With DFT-r2SCAN, we obtain for monoclinic Ca2 Hf1 O6 Zr1 [No. 12] a ΔHf of -3.56 eV per atom.
Calculations on orthorhombic C1 Ge5 Si2 [No. 35] with DFT-r2SCAN yield a lattice parameter along the a axis of 7.495 Å, a lattice constant b of 7.561 Å, a unit cell dimension c of 5.321 Å, a density of 4.750 g/cc, a nearest-neighbor distance averaged over all atoms of 2.177 Å and a shortest C–neighbor distance in the first coordination shell of 2.008 Å.
Calculations on monoclinic Bi4 Br1 I3 Se4 [No. 8] with HSE06+D3(BJ) yield an isotropic shear modulus μ (Hill approximation) of 10.88 GPa, a Young's modulus (Voigt–Reuss–Hill average) of 28.25 GPa, a highest phonon frequency at q = 0 for the cell used in the calculation of 185.4 cm^-1, an E_mix (ref. BiSeI and BiSeBr, both P21/m) of 1.975 meV/atom and a ν (Hill average) of 0.299.
With DFT-PBEsol, we obtain for rhombohedral Pd5 Sn1 [No. 155] (in the Au5Sn lattice) (remark: without LO-TO splitting) a highest optical phonon frequency at Γ of 132 cm^-1.
With SOGGA, we obtain for cubic Al3 In1 Se4 [No. 221] a cell volume per atom of 20.7 Å3/atom.
With MS-B86bl, we obtain for cubic Ca2 Fe1 O6 Zr1 [No. 225] (remark: doubtful) a cell volume per atom of 12.0 Å3/atom.
Calculations on tetragonal Al2 Se1 Si1 [No. 122] with DFT-PBEsol (remark: doubtful) yield an orientationally averaged electronic relative permittivity εr,∞ of 10.56 and a n_avg (long-wavelength limit, mean over directions) of 3.249.
With HSE06+D3(BJ), we obtain for HfSe3 [P21/m] (+0.75% shear strain between [100] and [010]) a computed lowest direct bandgap of 1.017 eV, a strain energy per atom of 0.136 meV/atom and a τ of 0.267 GPa.
Calculations on monoclinic Cd1 Hg3 Se1 Te3 [No. 8] with DFT-r2SCAN yield a density of 7.212 g/cc, a nearest-neighbor distance averaged over all atoms of 2.744 Å, a lattice parameter along the a axis of 9.157 Å, a lattice constant b of 9.150 Å, a unit cell dimension c of 7.918 Å and a lattice angle β of the conventional cell of 125.3 °.
Calculations on LaNi2Ge [R-3m] with DFT-HSE06 (remark: doubtful: it includes the strain energy of another functional's geometry) yield a ΔHf of -0.60 eV per atom.
Calculations on ZrMn2O6 [P-31m] (at 7.5 GPa) with DFT (LDA) (remark: not the ground state) yield a largest on-site spin moment of 2.325 μ_B.
With MACE-MPA-0 (machine-learned potential), we obtain for TiVP [P-62m] an elastic constant C44 of 131.4 GPa, a ν (Hill average) of 0.266, an aggregate compressional wave velocity VP of 8.302 km/s, a S-wave velocity of the polycrystalline material of 4.685 km/s and a Debye temperature from elastic constants of 651.7 K.
With r2SCAN+D4, we obtain for cubic Al3 B1 N4 [No. 215] (at 1.5 gigapascals) a cell volume per atom of 9.1 Å3/atom.
With DFT-HSE06, we obtain for ilmenite magnesium titanate (uniaxial strain ε = -3% along [0001]) a computed electronic band gap of 5.20 eV. Experiment gives unstrained MgTiO3 (geikielite, R-3) a band gap of 3.7 eV.
Calculations on tetragonal Fe1 Mg1 Pt2 [No. 123] (+1% (001) biaxial strain, out-of-plane dimension fixed) with EAM (force field) (remark: doubtful: it relaxed to a cell whose proportions differ from the given one's by over 8%; without LO-TO splitting) yield a highest optical phonon frequency at Γ of 253 cm^-1.
Calculations on orthorhombic Ga1 O6 Y3 [No. 36] (at 12 gigapascals) with DFT-HSE06 yield a computed lowest direct bandgap of 5.864 eV. Experimentally, Ga1 O6 Y3 (Cmc21) at ambient pressure has a band gap of 5.49 eV (powder, UV-visible absorption).
Calculations on monoclinic Be1 Se2 Te3 Zn4 [No. 8] (at 3 gigapascals) with DFT-PBEsol yield a cell volume per atom of 23.2 Å3/atom.
With rVV10, we obtain for orthorhombic GeS [Pnma] (+1.6% uniaxial strain along [001], other dimensions held) a lowest zone-centre optic mode frequency (negative when imaginary) of 41.03 cm^-1.
With DFT-PBEsol, we obtain for Hf3Te2Se [R32] (remark: without LO-TO splitting) a highest optical phonon frequency at Γ of 204 cm^-1.
Calculations on La3Y2Si2O12 [C2/m] with DFT-HSE06 yield a density of electronic states g(E) within roughly 0.4 eV on either side of the Fermi level of 0.316 states/eV per atom.
Calculations on CsLi2Bi [Pmmn] with PBEsol+SOC yield a ΔHf of -0.51 eV per atom.
Calculations on orthorhombic Ge2 O8 Ti1 Zr1 [No. 71] with DFT (LDA) yield a cell volume per atom of 10.3 Å3/atom.
Calculations on cubic Ru1 Sn1 [No. 221] with DFT-r2SCAN yield a cell volume per atom of 16.6 Å3/atom.
Calculations on monoclinic Au1 Ga1 O8 Se2 [No. 12] with DFT-PBEsol (remark: doubtful: two programs disagree under PBEsol) yield an electron effective mass m* of 0.73 m0.
With DFT (LDA), we obtain for 1T-titanium disulfide (+1.2% shear, axes [1-100] and [11-20]) (remark: without LO-TO splitting) a highest optical phonon frequency at Γ of 385 cm^-1.
With PET-OMAD-S (machine-learned potential), we obtain for tetragonal Ba1 Mg1 Rb2 Sb2 [No. 115] (remark: without LO-TO splitting) a highest optical phonon frequency at Γ of 163 cm^-1.
Calculations on NiCu [P-6m2] (on the lattice of PdCu) with vdW-DF2 yield a Drude plasma frequency for light polarized along c of 3.737 eV, a mean ρ0 × λ over crystal directions of 9.520 10⁻¹⁶ Ω m², a bulk resistivity × MFP, basal plane of 8.115 10⁻¹⁶ Ω m² and a ρ0 × λ (∥ c) of 14.56 10⁻¹⁶ Ω m².
Calculations on tetragonal Nb4 Ni1 Pd3 Ta4 [No. 107] with MACE-MPA-0 (machine-learned potential) yield a S-wave velocity of the polycrystalline material of 2.357 km/s and a Debye temperature from elastic constants of 308.2 K.
Calculations on Li2TlI3 [P-4m2] with DFT (LDA) yield a K0 of 21 GPa.
With DFT-PBEsol, we obtain for MnPtCu2 [I4/mmm] (+4.5% uniaxial strain along [110]) a lowest zone-centre optic mode frequency (negative when imaginary) of 154.6 cm^-1.
Calculations on tetragonal C3 Hf1 Nb1 Ta1 [No. 99] with DFT-HSE06 yield a cell volume per atom of 11.5 Å3/atom.
Calculations on cubic Al1 Lu1 Ni4 [No. 216] with optB88-vdW yield a density of electronic states g(E) within roughly 0.2 eV on either side of the Fermi level of 0.759 states/eV per atom.